We ran PET-OMat-S (machine-learned potential) on Fe2Pd3Ni7 (Cmmm) and found that its volume per atom is 12.2 Å³/atom.
As measured, Cu2HgGeS4 (I-42m) has a volume of 19.84 Å³/atom (diffraction). We ran r2SCAN on stannite Cu2HgGeS4 (I-42m) and found that its volume per atom is 19.9 Å³/atom.
When Cs2Rb2Ag2PAs (Pm) is calculated with r2SCAN, the volume per atom is 34.2 Å³/atom.
We ran PET-OMat-S (machine-learned potential) on Cu3Si2 (R-3m) and found that its volume per atom is 12.6 Å³/atom.
We ran optB88-vdW on BaMo3Te3 (P63/m) and found that its volume per atom is 27.1 Å³/atom.
We ran PET-MAD-S 1.6 (machine-learned potential) on ScPtAg (P4/nmm) and found that its volume per atom is 18.1 Å³/atom.
We ran r2SCAN on NbW2Al (Immm) and found that its volume per atom is 16.0 Å³/atom.
We ran PET-MAD-S 1.6 (machine-learned potential) on Hf2ZrN (C2/m) and found that its volume per atom is 17.5 Å³/atom.